Calculated properties

ordered Ta0.5Nb0.5S0.5Se1.5 [P-3m1], at 8 GPa by r2SCAN+D3(BJ) => theoretical Eg 0.00 eV
post-perovskite magnesium metagermanate, at 2 GPa by rigid-ion Morse (force field) => mean atomic volume 9.3 Å³ per atom [measured: MgGeO3 (C2/c) at ambient pressure: volume = 10.88 Å³/atom (293 K, diffraction)]